First-principles data

compound & space group & system & theory & remark & result & observed \\
\hline
tetragonal LiScGe & P4/nmm & - & r²SCAN & - & crystal density 3.85 g cm⁻³; energy above the lowest-energy combination of other phases 48 meV per atom; cohesive energy 3.86 eV atom⁻¹; DOS(E_F) 0.30 per eV per atom & - \\
HfZrMn4 & P63mc & - & r²SCAN & - & bulk modulus 88 GPa & - \\
BaCa2Cl6 & P-31m & - & HSE06 & - & calculated band gap 7.00 eV & - \\
trigonal BaBi2O6 & P-31m & - & r²SCAN & - & mean atomic volume 17.5 A^3/atom & - \\
orthorhombic Sr2OI2 & Ibam & - & r²SCAN & - & ΔH_f -2.40 eV atom⁻¹ & - \\
rhombohedral Sn3Se4 & R-3m & - & r²SCAN+rVV10 & - & mean atomic volume 26.6 A^3/atom & - \\
CsCeS2 & R-3m & - & r²SCAN+rVV10 & - & bulk modulus 42 GPa & - \\
tetragonal FeCo4 & I4/m & - & r²SCAN & - & ΔH_f -0.08 eV atom⁻¹ & - \\
Na4VO4 & P-1 & (201) surface & r²SCAN & - & surface energy γ 0.53 J/m2 & - \\
hexagonal Sc3AlC2 & P63/mmc & - & the RPA on formation and cohesion (on r²SCAN's orbitals) & - & E_coh (RPA) 5.34 eV atom⁻¹; RPA energy of formation ΔE_f -0.47 eV atom⁻¹ & - \\
SnGe2O6 & C2/c & - & HSE06, with r²SCAN's spin-orbit correction & - & calculated band-gap energy (E_g) in the PV cell 4.22 eV & - \\
MnPd5Zn2 & I4/mmm & - & r²SCAN & - & net spin moment 0.00 μB/atom & - \\
triclinic ordered Ge0.3125Si0.6875(111) & P1 & - & r²SCAN & may be polar & surface energy γ 1.45 J/m2 & - \\
MgAl2S4 & I-4 & (103) surface & r²SCAN & - & surface energy γ 0.81 J/m2 & - \\
TeBrCl & P21/c & - & r²SCAN+rVV10 & - & net spin moment 0.00 μB/atom & - \\
orthorhombic Ba2MnTe3 & Pnma & - & a learned potential, at 300 K with vibrations, on a structure that the potential relaxed and DFT didn't & - & finite-temperature volume V at 300 K (MLIP, vibrations included) 36.45 A^3/atom & volume 36.36 Å³/atom (diffraction) \\
tetragonal Sr2Cu6As5 & I4/mmm & - & r²SCAN & - & net spin moment 0.00 μB/atom & - \\
tetragonal Al2BiSb & I-42d & - & HSE06 with spin-orbit coupling & - & E_g,dir − E_g (HSE06+SOC) 0.00 eV; E_g(HSE06) − E_g(HSE06+SOC) 0.42 eV; band gap calculated using HSE06 without spin–orbit coupling 1.14 eV & - \\
orthorhombic Y2FeCo2(013) & Immm & - & r²SCAN & - & workfunction 3.46 eV & - \\
monoclinic HgMoO4 & C2/c & - & r²SCAN+U & - & calculated smallest direct gap 2.88 eV & - \\
NiGeO2 & P21 & - & r²SCAN+U & - & ΔH_f -1.15 eV atom⁻¹ & - \\
NiAs-type MnSb(10-11) & - & - & r²SCAN & - & workfunction 4.06 eV & - \\
tetragonal AgHg2GaSe4(001) & I-42m & - & r²SCAN+rVV10 & - & E_vac − E_VBM 5.48 eV & - \\
Ti2VO4 & C2/m & - & r²SCANh & - & mean atomic volume 11.0 A^3/atom & - \\